formula & symmetry & system & theory & remark & result & measured \\
\hline
PtNiSi$_{2}$ & #9 & - & PBE & - & density 9.284 g/cm³; average nearest-neighbour interatomic distance 2.355 Å; a-axis lattice constant 6.978 Å; unit-cell parameter b 10.82 Å; unit-cell edge length c 6.795 Å; conventional unit-cell parameter β 120.2 degrees & - \\
ordered GaTe$_{0.25}$Se$_{0.75}$ & #156 & ε_[0001] = +1%, uniaxial & PBE+D3(BJ) & - & mean atomic volume 26 Å³/atom & - \\
rock-salt YN & - & - & PET-OMat-S (machine-learned potential) & - & mean atomic volume 15 Å³/atom & volume 14.65 Å³/atom (diffraction) \\
Cu$_{2}$InGaO$_{4}$ & #164 & - & PBE0 & - & calculated band gap 2.0 eV & - \\
Sc$_{2}$GaAlO$_{6}$ & #146 & at the lattice parameters of Sc$_{2}$InAlO$_{6}$ & HSE03 & - & calculated band gap 5.0 eV & - \\
Sr$_{2}$FeOsO$_{6}$ & #139 & - & LDA & doubtful & mean density of states in a window of roughly ±0.4 eV centred on E$_{F}$ 0.564 states/eV per atom; maximum local spin moment 3.544 Bohr magnetons & - \\
HfSnGeSi$_{3}$N$_{8}$ & #6 & - & PBEsol & doubtful & directional harmonic mean hole mass ⟨1/m$_{h}$*⟩⁻¹ 1.577 m_0 & - \\
ordered Ge$_{0.25}$Sn$_{0.75}$O$_{2}$ & #115 & - & PET-OMat-S (machine-learned potential) & - & mean atomic volume 13 Å³/atom & - \\
wurtzite BeS & P63mc & - & GW (G₀W₀@PBEsol) & - & calculated min. direct gap 6.575 eV & - \\
elpasolite Cs$_{2}$LiYCl$_{6}$ & - & ε_[110] = -1%, uniaxial & r²SCAN & without LO-TO splitting & ω$_{max}$(Γ) 282 1/cm & - \\
alpha-MnTe & - & ε$_{biax}$ = +2.4% in the (0001) plane & SevenNet-0 (machine-learned potential) & doubtful: it relaxed to a cell whose proportions differ from the given one's by over 8% & elastic strain energy 8.134 meV per atom; mean biaxial stress (tension positive) 2.348 GPa & - \\
Bi2Se3 & Pnma & at 6 GPa & HSE06 & - & calculated min. direct gap 1.172 eV & Bi2Se3 (trigonal layered, R-3m) at ambient pressure: band gap 0.2 eV (optical measurement) \\
SSeTe2Zn4 & P-42m & - & LDA & - & formation enthalpy -0.6 eV/atom & - \\
ordered In$_{0.5}$Ga$_{0.5}$As & #115 & at the lattice parameters of InGaP$_{2}$ & LDA & - & calculated min. direct gap 0.570 eV & unstrained In0.5Ga0.5As (alloy, F-43m): band gap 0.81 eV \\
CoNiGeSi & P21 & +3% biaxial strain in the (010) plane, other dimensions held & PBEsol & - & average nearest-neighbour interatomic distance 2.349 Å; distance from silicon to the closest atom in its first coordination shell 2.312 Å; first-shell Si bond distance (max.) 2.939 Å & - \\
RbBaFeO$_{3}$ & #64 & - & r²SCAN & - & net magnetic moment μ 0.0 μ_B/atom & - \\
HfNb$_{2}$MoN$_{4}$ & #10 & ε$_{biax}$ = +2% in the (001) plane & optB88-vdW & - & mean density of states in a window of roughly ±0.2 eV centred on E$_{F}$ 0.314 states/eV per atom & - \\
NiSi & #59 & +2.4% strain along [010], no Poisson relaxation & PET-OMat-S (machine-learned potential) & - & elastic strain energy 4.134 meV per atom; longitudinal stress in uniaxial tension (+) or compression (−) 4.624 GPa & - \\
bcc Fe & Im-3m & +3% biaxial strain in the (001) plane & EAM (force field) & - & elastic strain energy 14.28 meV per atom; mean biaxial stress (tension positive) 6.560 GPa & - \\
AuNiPdSn & #156 & ε$_{biax}$ = +1.2% in the (11$\bar{2}$0) plane & PBEsol & - & calculated band gap 0.0 eV & - \\
SnGeSTe & #160 & - & HSE06@PBE & - & calculated min. direct gap 0.732 eV & - \\
Ba$_{2}$ZrTiO$_{6}$ & #38 & under biaxial strain of +3% in the (001) plane, other dimensions fixed & HSE06 & - & calculated band gap 4.3 eV & unstrained Ba2ZrTiO6 (alloy, Pm-3m): band gap 3.3 eV (diffuse reflectance) \\
Sb$_{2}$SeTe$_{2}$ & - & 2D form, uniaxial ε = +1% along the shortest lattice translation & PBEsol & doubtful & E$_{vac}$ − E$_{CBM}$ 4.7 eV & - \\
Hf$_{2}$PtS$_{5}$Se & - & 2D form & SCAN & doubtful & E$_{vac}$ − E$_{CBM}$ 4.9 eV & - \\
ordered W$_{0.5}$Mo$_{0.5}$O$_{2}$ & #187 & - & LDA & - & calculated band gap 0.4 eV & - \\
Li$_{3}$VO$_{4}$ & #31 & +1.6% strain along [010], no Poisson relaxation & r²SCANh & - & calculated min. direct gap 5.213 eV & unstrained Li3VO4 (Pmn21): optical gap 3.87 eV (single crystal, UV-visible transmission edge) \\
ordered Hf$_{0.5}$Zr$_{0.5}$Se$_{2}$ & - & 2D form, uniaxial ε = +2% along the shortest lattice translation & LDA & - & lowest optical phonon frequency at Γ (imaginary shown as negative) 50.75 1/cm & - \\
Ca$_{2}$Ge & #194 & - & PBE & doubtful: it includes the strain energy of another functional's geometry & formation enthalpy -0.6 eV/atom & - \\
RhCu & #51 & ε_[010] = +2.4%, uniaxial & MACE-MPA-0 (machine-learned potential) & - & mean atomic volume 13 Å³/atom & - \\
Li$_{2}$MgMn$_{3}$O$_{8}$ & #166 & ε_[0001] = +1.2%, uniaxial & r²SCAN & - & net magnetic moment μ 0.6 μ_B/atom & Li2MgMn3O8 (P4332): net moment 0.643 μB/atom (roughly, at 1.8 K, by magnetisation measurements, on a polycrystal) \\
PbTiO$_{2}$S & #99 & pressurized to 5 GPa & PET-MAD-S 1.6 (machine-learned potential) & - & mean atomic volume 16 Å³/atom & - \\
Na$_{2}$NiSi$_{2}$O$_{6}$ & #43 & - & PBE+U & - & maximum local spin moment 1.800 Bohr magnetons & - \\